Relaxed structures from a DFT study of Rh on Mo's site in MoSe2 (P63/mmc)

They can include metastable forms and reference structures, such as a clean host or a free molecule. Learned potentials proposed many of the starting structures, and made any amorphous part.

A periodic cell (Mo17RhSe36, charge +1), relaxed in r2SCAN+rVV10 with forces of up to 0.11 eV/Å left:
54
Lattice="9.916 0 0 4.958 8.5875 0 0 0 13.0926" pbc="T T T"
Se 8.29 6.68 1.538
Se 1.679 0.873 1.65
Se 4.958 0.925 1.597
Se 3.281 3.792 1.624
Se 6.586 3.806 1.598
Se 4.95 6.651 1.598
Se 11.554 6.669 1.596
Se 8.351 0.996 1.722
Se 9.864 3.847 1.655
Mo 3.321 1.864 3.274
Mo 6.548 1.928 3.273
Rh 10.074 1.97 3.274
Mo 4.947 4.752 3.273
Mo 11.549 4.782 3.272
Mo 8.156 4.862 3.274
Mo 6.653 7.484 3.274
Mo 9.902 7.608 3.273
Mo 13.219 7.551 3.272
Se 8.351 0.993 4.824
Se 1.678 0.873 4.9
Se 4.959 0.924 4.949
Se 3.281 3.792 4.922
Se 6.587 3.805 4.949
Se 9.864 3.849 4.89
Se 4.948 6.649 4.947
Se 11.556 6.669 4.948
Se 8.29 6.681 5.009
Se 3.299 1.89 8.162
Se 6.607 1.892 8.163
Se 9.912 1.891 8.163
Se 4.95 4.752 8.164
Se 8.257 4.753 8.164
Se 11.563 4.754 8.162
Se 6.605 7.616 8.165
Se 9.914 7.619 8.165
Se 13.216 7.618 8.162
Mo 1.652 0.942 9.82
Mo 4.959 0.944 9.819
Mo 8.265 0.944 9.82
Mo 3.303 3.803 9.819
Mo 6.609 3.805 9.82
Mo 9.916 3.804 9.818
Mo 4.956 6.667 9.819
Mo 8.264 6.668 9.82
Mo 11.57 6.667 9.82
Se 3.3 1.891 11.477
Se 6.607 1.891 11.477
Se 9.912 1.892 11.476
Se 4.949 4.753 11.475
Se 8.258 4.753 11.474
Se 11.562 4.753 11.477
Se 6.604 7.615 11.475
Se 9.915 7.617 11.474
Se 13.216 7.618 11.477

A periodic cell (Mo37RhSe76, charge -1), relaxed in r2SCAN+rVV10:
114
Lattice="-11.5687 -8.5875 0 -13.2214 5.725 0 -6.6107 0 -13.0926" pbc="T T T"
Se -29.518 -2.067 -11.653
Se -24.757 -4.792 -11.477
Se -26.384 -1.931 -11.476
Se -23.128 -1.892 -11.465
Se -13.229 -1.936 -11.462
Se -9.926 -1.912 -11.493
Se -18.177 0.93 -11.474
Se -14.855 0.913 -11.476
Se -11.57 0.943 -11.492
Se -24.808 0.96 -11.468
Se -21.492 0.967 -11.48
Se -8.301 0.963 -11.516
Se -16.442 3.724 -11.517
Se -19.821 3.804 -11.499
Se -14.953 -4.782 -11.431
Se -21.486 -4.722 -11.449
Se -19.836 -1.917 -11.435
Se -16.55 -1.948 -11.431
Se -18.239 -4.939 -11.216
Rh -17.97 -7.204 -10.042
Mo -8.283 -0.931 -9.857
Mo -18.068 4.715 -9.88
Mo -14.86 -6.75 -9.838
Mo -26.413 -3.859 -9.828
Mo -23.149 -3.801 -9.798
Mo -13.245 -3.842 -9.801
Mo -14.87 -0.971 -9.803
Mo -11.56 -0.962 -9.817
Mo -24.777 -0.944 -9.809
Mo -21.487 -0.915 -9.804
Mo -18.185 -0.947 -9.783
Mo -23.142 1.924 -9.817
Mo -19.828 1.909 -9.831
Mo -16.505 1.87 -9.82
Mo -13.21 1.884 -9.815
Mo -9.987 1.977 -9.818
Mo -19.911 -3.763 -9.71
Mo -16.589 -3.805 -9.718
Se -8.155 1.095 -8.304
Se -16.466 -7.712 -8.216
Se -26.418 -1.938 -8.172
Se -13.215 -1.929 -8.153
Se -9.889 -1.877 -8.162
Se -21.484 0.991 -8.155
Se -18.184 0.972 -8.152
Se -19.812 3.848 -8.215
Se -16.487 3.77 -8.165
Se -21.539 -4.76 -8.107
Se -14.914 -4.824 -8.146
Se -11.572 -4.762 -8.15
Se -23.135 -1.884 -8.143
Se -16.526 -1.878 -8.115
Se -19.862 -1.838 -8.104
Se -14.857 0.932 -8.15
Se -11.56 0.939 -8.144
Se -13.217 3.795 -8.15
Se -18.238 -4.552 -7.944
Se -18.176 -6.677 -4.936
Se -14.872 -6.679 -4.931
Se -11.568 -6.679 -4.929
Se -23.138 -3.814 -4.931
Se -19.834 -3.816 -4.937
Se -16.523 -3.816 -4.935
Se -13.222 -3.817 -4.93
Se -9.918 -3.814 -4.933
Se -21.487 -0.953 -4.932
Se -18.177 -0.954 -4.935
Se -14.87 -0.955 -4.93
Se -11.569 -0.956 -4.932
Se -8.262 -0.95 -4.938
Se -4.957 -0.953 -4.935
Se -19.833 1.911 -4.935
Se -16.526 1.908 -4.932
Se -13.221 1.907 -4.933
Se -9.912 1.906 -4.937
Se -14.875 4.773 -4.932
Mo -13.219 -7.633 -3.269
Mo -21.483 -4.773 -3.274
Mo -18.177 -4.766 -3.278
Mo -14.872 -4.768 -3.268
Mo -11.568 -4.77 -3.271
Mo -8.264 -4.767 -3.275
Mo -23.135 -1.908 -3.268
Mo -19.831 -1.907 -3.277
Mo -16.525 -1.909 -3.273
Mo -13.219 -1.91 -3.269
Mo -9.914 -1.906 -3.273
Mo -6.61 -1.906 -3.276
Mo -18.18 0.956 -3.274
Mo -14.872 0.954 -3.272
Mo -11.567 0.954 -3.274
Mo -8.259 0.954 -3.275
Mo -4.956 0.955 -3.273
Mo -16.526 3.818 -3.273
Mo -13.222 3.816 -3.275
Se -14.874 -6.677 -1.613
Se -11.565 -6.677 -1.607
Se -23.137 -3.824 -1.617
Se -19.831 -3.816 -1.617
Se -16.528 -3.815 -1.612
Se -13.217 -3.818 -1.607
Se -9.918 -3.815 -1.609
Se -6.613 -3.815 -1.615
Se -18.179 -0.953 -1.615
Se -14.873 -0.954 -1.611
Se -11.565 -0.954 -1.611
Se -8.261 -0.954 -1.614
Se -4.959 -0.954 -1.614
Se -21.478 -0.949 -1.616
Se -16.528 1.909 -1.615
Se -13.22 1.907 -1.614
Se -9.913 1.905 -1.616
Se -6.61 1.912 -1.616
Se -14.874 4.77 -1.612

A periodic cell (Mo37RhSe76, charge -3), relaxed in r2SCAN+rVV10:
114
Lattice="-11.5687 -8.5875 0 -13.2214 5.725 0 -6.6107 0 -13.0926" pbc="T T T"
Se -16.338 -7.696 -11.584
Se -8.434 0.908 -11.57
Se -24.759 -4.783 -11.465
Se -26.368 -1.931 -11.506
Se -23.107 -1.899 -11.458
Se -13.253 -1.918 -11.462
Se -9.978 -1.948 -11.505
Se -24.805 0.945 -11.463
Se -18.182 0.943 -11.46
Se -14.887 0.933 -11.472
Se -11.634 0.932 -11.509
Se -21.485 0.962 -11.475
Se -19.834 3.826 -11.489
Se -16.463 3.769 -11.51
Se -21.455 -4.736 -11.438
Se -14.905 -4.748 -11.433
Se -19.813 -1.935 -11.429
Se -16.553 -1.945 -11.433
Se -18.182 -5.01 -11.165
Rh -18.166 -7.357 -10.053
Mo -8.363 -0.965 -9.872
Mo -18.076 4.751 -9.873
Mo -14.727 -6.666 -9.833
Mo -26.42 -3.831 -9.823
Mo -23.127 -3.805 -9.798
Mo -13.223 -3.815 -9.797
Mo -24.772 -0.97 -9.806
Mo -11.592 -0.962 -9.819
Mo -21.465 -0.923 -9.799
Mo -18.179 -0.949 -9.776
Mo -14.9 -0.948 -9.797
Mo -23.151 1.907 -9.816
Mo -19.835 1.925 -9.828
Mo -16.518 1.906 -9.813
Mo -13.236 1.881 -9.812
Mo -10.065 1.938 -9.832
Mo -19.876 -3.775 -9.707
Mo -16.495 -3.774 -9.706
Se -16.502 -7.585 -8.282
Se -8.267 1.029 -8.296
Se -9.932 -1.903 -8.159
Se -21.478 0.989 -8.155
Se -18.191 0.987 -8.153
Se -16.509 3.819 -8.157
Se -13.216 3.804 -8.157
Se -19.834 3.876 -8.224
Se -21.515 -4.783 -8.124
Se -14.849 -4.796 -8.13
Se -11.562 -4.776 -8.148
Se -26.401 -1.937 -8.134
Se -23.117 -1.894 -8.143
Se -19.84 -1.858 -8.098
Se -16.525 -1.868 -8.092
Se -13.232 -1.908 -8.147
Se -11.606 0.931 -8.133
Se -14.885 0.955 -8.142
Se -18.187 -4.619 -7.963
Se -18.178 -6.676 -4.938
Se -14.872 -6.678 -4.928
Se -11.568 -6.678 -4.921
Se -23.137 -3.812 -4.925
Se -19.831 -3.816 -4.94
Se -16.524 -3.817 -4.937
Se -13.218 -3.814 -4.927
Se -9.918 -3.816 -4.925
Se -21.488 -0.953 -4.925
Se -18.178 -0.953 -4.932
Se -14.869 -0.955 -4.924
Se -11.569 -0.957 -4.926
Se -8.265 -0.952 -4.934
Se -4.958 -0.95 -4.937
Se -19.833 1.911 -4.931
Se -16.525 1.909 -4.929
Se -13.22 1.911 -4.927
Se -9.913 1.908 -4.933
Se -14.872 4.775 -4.927
Mo -13.22 -7.633 -3.261
Mo -21.482 -4.769 -3.268
Mo -18.177 -4.765 -3.277
Mo -14.872 -4.767 -3.264
Mo -11.568 -4.769 -3.262
Mo -8.263 -4.768 -3.267
Mo -23.136 -1.906 -3.259
Mo -19.831 -1.909 -3.271
Mo -16.525 -1.911 -3.27
Mo -13.217 -1.911 -3.26
Mo -9.914 -1.908 -3.265
Mo -6.609 -1.905 -3.272
Mo -18.18 0.958 -3.269
Mo -14.872 0.957 -3.266
Mo -11.568 0.954 -3.268
Mo -8.26 0.954 -3.271
Mo -4.959 0.955 -3.271
Mo -16.527 3.82 -3.271
Mo -13.221 3.818 -3.264
Se -14.879 -6.676 -1.607
Se -11.568 -6.678 -1.593
Se -23.136 -3.819 -1.602
Se -19.829 -3.816 -1.611
Se -16.528 -3.815 -1.606
Se -13.216 -3.819 -1.595
Se -9.918 -3.817 -1.598
Se -6.61 -3.812 -1.607
Se -21.478 -0.95 -1.605
Se -18.177 -0.952 -1.611
Se -14.874 -0.954 -1.605
Se -11.566 -0.953 -1.6
Se -8.26 -0.953 -1.608
Se -4.959 -0.952 -1.609
Se -16.527 1.911 -1.609
Se -13.219 1.909 -1.604
Se -9.912 1.907 -1.611
Se -6.611 1.913 -1.612
Se -14.876 4.77 -1.603

A periodic cell (Mo37RhSe76, charge -2, atomic moments summing to 0.9 μB), relaxed in r2SCAN+rVV10:
114
Lattice="-11.5687 -8.5875 0 -13.2214 5.725 0 -6.6107 0 -13.0926" pbc="T T T"
Se -16.325 -7.736 -11.621
Se -8.384 0.937 -11.551
Se -24.759 -4.782 -11.473
Se -26.377 -1.927 -11.493
Se -23.119 -1.89 -11.464
Se -13.248 -1.921 -11.465
Se -9.961 -1.927 -11.505
Se -18.184 0.95 -11.471
Se -14.877 0.932 -11.477
Se -11.61 0.941 -11.507
Se -24.812 0.957 -11.469
Se -21.493 0.97 -11.48
Se -19.833 3.823 -11.498
Se -16.457 3.757 -11.515
Se -14.932 -4.761 -11.433
Se -21.469 -4.723 -11.446
Se -19.824 -1.918 -11.436
Se -16.556 -1.93 -11.437
Se -18.207 -4.971 -11.186
Rh -18.092 -7.286 -10.057
Mo -8.333 -0.944 -9.87
Mo -18.079 4.742 -9.882
Mo -14.789 -6.703 -9.838
Mo -26.416 -3.839 -9.828
Mo -23.137 -3.796 -9.8
Mo -13.237 -3.821 -9.801
Mo -24.775 -0.951 -9.81
Mo -11.582 -0.957 -9.822
Mo -21.479 -0.913 -9.804
Mo -18.186 -0.932 -9.783
Mo -14.887 -0.948 -9.803
Mo -23.153 1.92 -9.819
Mo -19.838 1.928 -9.833
Mo -16.515 1.897 -9.82
Mo -13.225 1.887 -9.816
Mo -10.038 1.959 -9.831
Mo -19.893 -3.759 -9.711
Mo -16.542 -3.769 -9.712
Se -8.225 1.061 -8.305
Se -16.486 -7.639 -8.249
Se -11.573 -4.763 -8.15
Se -26.409 -1.934 -8.155
Se -13.229 -1.912 -8.151
Se -9.917 -1.885 -8.164
Se -21.486 0.999 -8.157
Se -18.192 0.995 -8.154
Se -16.504 3.806 -8.166
Se -13.218 3.804 -8.156
Se -19.828 3.873 -8.223
Se -21.526 -4.768 -8.12
Se -14.884 -4.806 -8.141
Se -23.128 -1.884 -8.144
Se -16.531 -1.854 -8.104
Se -19.852 -1.839 -8.105
Se -11.589 0.938 -8.14
Se -14.876 0.955 -8.149
Se -18.212 -4.579 -7.958
Se -18.177 -6.675 -4.938
Se -14.871 -6.676 -4.93
Se -11.567 -6.677 -4.926
Se -23.137 -3.811 -4.929
Se -19.832 -3.814 -4.939
Se -16.522 -3.814 -4.937
Se -13.22 -3.814 -4.928
Se -9.917 -3.813 -4.93
Se -21.487 -0.951 -4.929
Se -18.177 -0.952 -4.934
Se -14.868 -0.954 -4.928
Se -11.567 -0.954 -4.929
Se -8.263 -0.949 -4.937
Se -4.957 -0.949 -4.937
Se -19.832 1.912 -4.935
Se -16.525 1.911 -4.932
Se -13.22 1.911 -4.93
Se -9.913 1.909 -4.935
Se -14.872 4.776 -4.93
Mo -13.219 -7.631 -3.265
Mo -21.482 -4.769 -3.271
Mo -18.177 -4.765 -3.278
Mo -14.872 -4.766 -3.266
Mo -11.567 -4.769 -3.266
Mo -8.263 -4.765 -3.272
Mo -23.136 -1.905 -3.264
Mo -19.83 -1.907 -3.275
Mo -16.524 -1.907 -3.272
Mo -13.217 -1.908 -3.265
Mo -9.914 -1.906 -3.27
Mo -6.61 -1.905 -3.275
Mo -18.18 0.958 -3.272
Mo -14.872 0.956 -3.27
Mo -11.566 0.955 -3.271
Mo -8.26 0.956 -3.274
Mo -4.958 0.958 -3.274
Mo -16.527 3.82 -3.273
Mo -13.221 3.818 -3.27
Se -14.876 -6.675 -1.61
Se -11.567 -6.676 -1.6
Se -23.135 -3.82 -1.609
Se -19.829 -3.814 -1.613
Se -16.528 -3.813 -1.609
Se -13.216 -3.817 -1.601
Se -9.917 -3.814 -1.604
Se -6.61 -3.812 -1.611
Se -18.178 -0.952 -1.613
Se -14.873 -0.953 -1.608
Se -11.565 -0.952 -1.606
Se -8.26 -0.951 -1.612
Se -4.959 -0.951 -1.613
Se -21.477 -0.947 -1.612
Se -16.527 1.911 -1.613
Se -13.219 1.91 -1.609
Se -9.912 1.909 -1.613
Se -6.61 1.914 -1.614
Se -14.875 4.771 -1.608

A periodic cell (Mo37RhSe76, atomic moments summing to 0.9 μB), relaxed in r2SCAN+rVV10:
114
Lattice="-11.5687 -8.5875 0 -13.2214 5.725 0 -6.6107 0 -13.0926" pbc="T T T"
Se -24.789 -4.78 -11.472
Se -21.474 -4.782 -11.473
Se -14.888 -4.786 -11.473
Se -18.18 -4.644 -11.523
Se -26.45 -1.93 -11.497
Se -23.15 -1.921 -11.482
Se -19.839 -1.877 -11.483
Se -16.514 -1.88 -11.484
Se -13.213 -1.919 -11.475
Se -9.921 -1.92 -11.499
Se -24.802 0.94 -11.477
Se -21.505 0.939 -11.478
Se -11.562 0.935 -11.498
Se -18.167 0.951 -11.481
Se -14.861 0.954 -11.48
Se -19.835 3.75 -11.497
Se -16.522 3.808 -11.501
Se -16.627 -7.625 -11.382
Se -8.161 0.969 -11.378
Mo -14.842 -6.707 -9.82
Rh -18.172 -6.404 -9.819
Mo -26.456 -3.821 -9.82
Mo -23.135 -3.825 -9.82
Mo -19.831 -3.772 -9.82
Mo -16.528 -3.775 -9.819
Mo -13.229 -3.831 -9.819
Mo -8.243 -1.077 -9.82
Mo -24.806 -0.974 -9.819
Mo -21.503 -0.961 -9.82
Mo -11.556 -0.956 -9.819
Mo -18.173 -0.944 -9.82
Mo -14.861 -0.95 -9.819
Mo -23.158 1.907 -9.82
Mo -19.836 1.873 -9.82
Mo -16.51 1.913 -9.82
Mo -13.205 1.893 -9.82
Mo -9.953 1.887 -9.82
Mo -18.201 4.643 -9.82
Se -16.627 -7.625 -8.257
Se -8.161 0.969 -8.261
Se -21.474 -4.782 -8.167
Se -14.888 -4.787 -8.166
Se -11.58 -4.786 -8.161
Se -23.149 -1.922 -8.157
Se -19.839 -1.877 -8.157
Se -16.515 -1.88 -8.155
Se -13.213 -1.919 -8.164
Se -21.505 0.939 -8.161
Se -18.166 0.951 -8.158
Se -14.861 0.954 -8.159
Se -13.221 3.808 -8.167
Se -18.18 -4.644 -8.116
Se -26.45 -1.93 -8.142
Se -9.92 -1.92 -8.14
Se -11.562 0.935 -8.141
Se -19.835 3.75 -8.143
Se -16.522 3.808 -8.138
Se -18.178 -6.677 -4.93
Se -14.876 -6.68 -4.935
Se -11.568 -6.678 -4.935
Se -23.137 -3.817 -4.932
Se -19.832 -3.815 -4.93
Se -16.526 -3.815 -4.931
Se -13.222 -3.817 -4.933
Se -9.914 -3.817 -4.933
Se -21.484 -0.954 -4.932
Se -18.179 -0.954 -4.93
Se -14.874 -0.954 -4.932
Se -11.568 -0.953 -4.934
Se -8.262 -0.95 -4.935
Se -4.957 -0.951 -4.933
Se -19.832 1.906 -4.932
Se -16.527 1.909 -4.932
Se -13.221 1.91 -4.932
Se -9.912 1.908 -4.935
Se -14.872 4.77 -4.932
Mo -13.221 -7.632 -3.276
Mo -21.484 -4.771 -3.273
Mo -18.178 -4.77 -3.272
Mo -14.874 -4.772 -3.273
Mo -11.568 -4.77 -3.274
Mo -8.263 -4.772 -3.272
Mo -23.138 -1.907 -3.274
Mo -19.832 -1.907 -3.27
Mo -16.526 -1.908 -3.271
Mo -13.221 -1.907 -3.274
Mo -9.915 -1.907 -3.276
Mo -6.61 -1.908 -3.275
Mo -18.179 0.955 -3.272
Mo -14.873 0.954 -3.273
Mo -11.567 0.955 -3.275
Mo -8.261 0.956 -3.272
Mo -4.957 0.956 -3.271
Mo -16.526 3.818 -3.273
Mo -13.22 3.817 -3.271
Se -14.87 -6.681 -1.612
Se -11.569 -6.677 -1.617
Se -23.137 -3.814 -1.613
Se -19.832 -3.817 -1.612
Se -16.525 -3.817 -1.612
Se -13.221 -3.815 -1.615
Se -9.915 -3.814 -1.615
Se -6.611 -3.816 -1.614
Se -21.488 -0.955 -1.61
Se -18.179 -0.954 -1.612
Se -14.873 -0.953 -1.613
Se -11.567 -0.953 -1.616
Se -8.262 -0.954 -1.616
Se -4.959 -0.955 -1.614
Se -16.526 1.909 -1.614
Se -13.22 1.906 -1.614
Se -9.916 1.908 -1.614
Se -6.61 1.91 -1.611
Se -14.874 4.775 -1.613

A periodic cell (Mo37RhSe76, charge +2, atomic moments summing to 0.9 μB), relaxed in r2SCAN+rVV10:
114
Lattice="-11.5687 -8.5875 0 -13.2214 5.725 0 -6.6107 0 -13.0926" pbc="T T T"
Se -24.789 -4.754 -11.477
Se -21.479 -4.757 -11.479
Se -14.882 -4.759 -11.479
Se -18.18 -4.678 -11.49
Se -26.46 -1.9 -11.487
Se -23.154 -1.897 -11.482
Se -19.84 -1.867 -11.484
Se -16.517 -1.867 -11.486
Se -13.215 -1.894 -11.48
Se -9.929 -1.905 -11.501
Se -24.799 0.965 -11.479
Se -21.498 0.957 -11.482
Se -18.171 0.965 -11.484
Se -14.861 0.973 -11.478
Se -11.554 0.965 -11.487
Se -19.834 3.786 -11.49
Se -16.515 3.821 -11.501
Se -16.591 -7.625 -11.419
Se -8.2 0.965 -11.419
Mo -14.878 -6.673 -9.819
Rh -18.18 -6.484 -9.819
Mo -26.455 -3.803 -9.819
Mo -23.135 -3.8 -9.819
Mo -19.825 -3.768 -9.819
Mo -16.534 -3.768 -9.819
Mo -13.228 -3.803 -9.819
Mo -8.27 -1.026 -9.82
Mo -24.808 -0.944 -9.819
Mo -21.503 -0.943 -9.819
Mo -18.176 -0.93 -9.819
Mo -14.863 -0.935 -9.819
Mo -11.557 -0.939 -9.819
Mo -23.145 1.922 -9.819
Mo -19.834 1.896 -9.819
Mo -16.521 1.926 -9.819
Mo -13.205 1.924 -9.819
Mo -9.915 1.917 -9.819
Mo -18.175 4.698 -9.819
Se -16.591 -7.625 -8.219
Se -21.48 -4.757 -8.159
Se -14.881 -4.759 -8.159
Se -11.577 -4.76 -8.159
Se -26.46 -1.9 -8.151
Se -23.154 -1.897 -8.156
Se -19.841 -1.867 -8.154
Se -16.517 -1.867 -8.152
Se -13.215 -1.894 -8.158
Se -21.498 0.957 -8.157
Se -18.171 0.965 -8.154
Se -14.861 0.973 -8.16
Se -11.554 0.965 -8.152
Se -8.2 0.964 -8.22
Se -13.221 3.834 -8.161
Se -18.18 -4.678 -8.147
Se -9.928 -1.905 -8.138
Se -19.834 3.786 -8.149
Se -16.515 3.821 -8.137
Se -18.178 -6.678 -4.927
Se -14.876 -6.681 -4.933
Se -11.569 -6.678 -4.934
Se -23.136 -3.818 -4.932
Se -19.83 -3.815 -4.93
Se -16.527 -3.815 -4.93
Se -13.223 -3.817 -4.932
Se -9.914 -3.816 -4.932
Se -21.484 -0.953 -4.931
Se -18.179 -0.954 -4.929
Se -14.874 -0.953 -4.932
Se -11.568 -0.953 -4.932
Se -8.262 -0.951 -4.932
Se -4.957 -0.952 -4.931
Se -19.832 1.908 -4.93
Se -16.527 1.909 -4.931
Se -13.22 1.909 -4.932
Se -9.912 1.907 -4.933
Se -14.873 4.77 -4.932
Mo -13.221 -7.633 -3.276
Mo -21.483 -4.771 -3.274
Mo -18.178 -4.77 -3.27
Mo -14.873 -4.772 -3.273
Mo -11.568 -4.77 -3.276
Mo -8.264 -4.771 -3.271
Mo -23.137 -1.908 -3.276
Mo -19.832 -1.907 -3.271
Mo -16.526 -1.907 -3.272
Mo -13.221 -1.907 -3.274
Mo -9.915 -1.907 -3.274
Mo -6.611 -1.907 -3.273
Mo -18.179 0.955 -3.272
Mo -14.873 0.955 -3.274
Mo -11.567 0.955 -3.274
Mo -8.262 0.956 -3.271
Mo -4.957 0.955 -3.27
Mo -16.526 3.818 -3.273
Mo -13.22 3.817 -3.273
Se -14.87 -6.681 -1.613
Se -11.568 -6.678 -1.619
Se -23.136 -3.815 -1.615
Se -19.832 -3.816 -1.614
Se -16.525 -3.817 -1.614
Se -13.22 -3.815 -1.616
Se -9.917 -3.815 -1.615
Se -6.611 -3.816 -1.614
Se -21.487 -0.956 -1.613
Se -18.179 -0.954 -1.613
Se -14.873 -0.953 -1.615
Se -11.568 -0.953 -1.616
Se -8.263 -0.954 -1.614
Se -4.958 -0.955 -1.614
Se -16.526 1.909 -1.615
Se -13.22 1.908 -1.616
Se -9.916 1.909 -1.615
Se -6.609 1.909 -1.611
Se -14.873 4.774 -1.615

A periodic cell (Mo37RhSe76, charge -1), relaxed in r2SCAN+rVV10:
114
Lattice="-11.5687 -8.5875 0 -13.2214 5.725 0 -6.6107 0 -13.0926" pbc="T T T"
Se -24.827 -4.825 -11.468
Se -21.518 -4.828 -11.472
Se -14.923 -4.828 -11.471
Se -18.22 -4.686 -11.536
Se -26.469 -1.975 -11.51
Se -23.179 -1.961 -11.481
Se -13.262 -1.96 -11.475
Se -9.966 -1.957 -11.5
Se -19.873 -1.926 -11.479
Se -16.564 -1.926 -11.482
Se -24.839 0.899 -11.475
Se -21.542 0.906 -11.477
Se -18.214 0.922 -11.481
Se -14.915 0.912 -11.48
Se -11.624 0.886 -11.508
Se -19.877 3.735 -11.494
Se -16.561 3.778 -11.502
Se -16.652 -7.639 -11.374
Se -8.219 0.949 -11.371
Mo -14.834 -6.747 -9.821
Rh -18.22 -6.457 -9.82
Mo -26.49 -3.856 -9.821
Mo -23.169 -3.864 -9.821
Mo -13.269 -3.869 -9.82
Mo -19.886 -3.822 -9.821
Mo -16.554 -3.82 -9.821
Mo -8.3 -1.105 -9.82
Mo -24.838 -1.022 -9.82
Mo -21.534 -0.997 -9.82
Mo -18.217 -0.974 -9.821
Mo -14.913 -0.993 -9.82
Mo -11.606 -0.998 -9.82
Mo -13.257 1.839 -9.82
Mo -10.04 1.843 -9.82
Mo -23.197 1.869 -9.82
Mo -19.878 1.852 -9.821
Mo -16.557 1.882 -9.821
Mo -18.234 4.62 -9.821
Se -16.653 -7.64 -8.266
Se -8.22 0.949 -8.272
Se -21.518 -4.827 -8.17
Se -14.924 -4.829 -8.171
Se -11.618 -4.826 -8.165
Se -23.178 -1.961 -8.16
Se -13.262 -1.961 -8.165
Se -19.872 -1.927 -8.163
Se -16.564 -1.927 -8.158
Se -21.541 0.906 -8.163
Se -18.214 0.922 -8.16
Se -14.915 0.913 -8.16
Se -13.259 3.763 -8.174
Se -18.221 -4.687 -8.106
Se -26.47 -1.975 -8.131
Se -9.966 -1.957 -8.14
Se -11.624 0.887 -8.132
Se -19.877 3.735 -8.148
Se -16.562 3.778 -8.139
Se -18.177 -6.678 -4.934
Se -14.875 -6.681 -4.935
Se -11.568 -6.678 -4.934
Se -23.139 -3.816 -4.932
Se -19.833 -3.816 -4.932
Se -16.525 -3.816 -4.933
Se -13.222 -3.817 -4.934
Se -9.915 -3.817 -4.934
Se -21.484 -0.954 -4.932
Se -18.179 -0.953 -4.931
Se -14.874 -0.953 -4.933
Se -11.568 -0.955 -4.935
Se -8.262 -0.95 -4.937
Se -4.957 -0.95 -4.935
Se -19.832 1.906 -4.933
Se -16.527 1.909 -4.932
Se -13.221 1.911 -4.932
Se -9.913 1.909 -4.938
Se -14.872 4.77 -4.931
Mo -13.22 -7.632 -3.274
Mo -21.485 -4.77 -3.273
Mo -18.178 -4.77 -3.274
Mo -14.873 -4.772 -3.273
Mo -11.568 -4.77 -3.274
Mo -8.263 -4.771 -3.272
Mo -23.137 -1.907 -3.273
Mo -19.832 -1.908 -3.271
Mo -16.526 -1.908 -3.273
Mo -13.22 -1.907 -3.274
Mo -9.914 -1.907 -3.276
Mo -6.61 -1.907 -3.277
Mo -18.179 0.955 -3.272
Mo -14.873 0.955 -3.273
Mo -11.567 0.954 -3.277
Mo -8.261 0.956 -3.275
Mo -4.958 0.956 -3.271
Mo -16.526 3.819 -3.273
Mo -13.221 3.818 -3.269
Se -14.871 -6.68 -1.61
Se -11.568 -6.677 -1.613
Se -23.137 -3.813 -1.61
Se -19.832 -3.818 -1.614
Se -16.526 -3.817 -1.613
Se -13.221 -3.816 -1.614
Se -9.915 -3.814 -1.614
Se -6.611 -3.815 -1.613
Se -21.486 -0.955 -1.61
Se -18.178 -0.953 -1.613
Se -14.873 -0.953 -1.614
Se -11.567 -0.953 -1.616
Se -8.262 -0.953 -1.616
Se -4.959 -0.954 -1.614
Se -16.526 1.91 -1.613
Se -13.22 1.906 -1.613
Se -9.916 1.908 -1.616
Se -6.611 1.91 -1.613
Se -14.875 4.775 -1.61

A periodic cell (Mo17RhSe36, charge -1), relaxed in r2SCAN+rVV10 with forces of up to 0.20 eV/Å left:
54
Lattice="9.916 0 0 4.958 8.5875 0 0 0 13.0926" pbc="T T T"
Se 8.121 0.854 1.386
Se 4.936 1.015 1.598
Se 6.675 3.856 1.601
Se 4.991 6.659 1.569
Se 11.548 6.73 1.575
Se 8.293 6.756 1.571
Se 1.518 0.978 1.74
Se 3.281 3.854 1.65
Se 9.944 3.934 1.666
Mo 6.639 1.931 3.199
Mo 13.246 7.601 3.178
Mo 3.301 1.922 3.292
Mo 4.987 4.783 3.26
Mo 8.289 4.902 3.273
Mo 11.559 4.904 3.316
Mo 6.627 7.542 3.269
Mo 9.92 7.703 3.262
Rh 10.3 2.33 3.486
Se 8.486 1.062 4.659
Se 5.017 1.028 4.903
Se 6.67 3.819 4.896
Se 3.329 3.863 4.929
Se 4.944 6.687 4.907
Se 11.623 6.833 4.929
Se 1.703 0.927 4.959
Se 8.295 6.757 4.972
Se 9.932 4.097 5.056
Se 3.299 1.914 8.171
Se 6.606 1.909 8.171
Se 9.908 1.914 8.17
Se 4.951 4.773 8.172
Se 8.253 4.778 8.174
Se 11.565 4.781 8.172
Se 6.602 7.64 8.174
Se 9.913 7.643 8.177
Se 13.215 7.642 8.174
Mo 1.65 0.966 9.83
Mo 4.958 0.968 9.834
Mo 8.26 0.964 9.835
Mo 3.302 3.825 9.832
Mo 6.608 3.821 9.83
Mo 9.915 3.829 9.827
Mo 4.954 6.688 9.829
Mo 8.261 6.691 9.832
Mo 11.571 6.692 9.835
Se 3.296 1.913 11.494
Se 6.608 1.91 11.499
Se 9.909 1.916 11.489
Se 4.951 4.772 11.489
Se 8.257 4.776 11.488
Se 11.562 4.776 11.49
Se 6.602 7.642 11.49
Se 9.911 7.64 11.492
Se 13.218 7.641 11.498
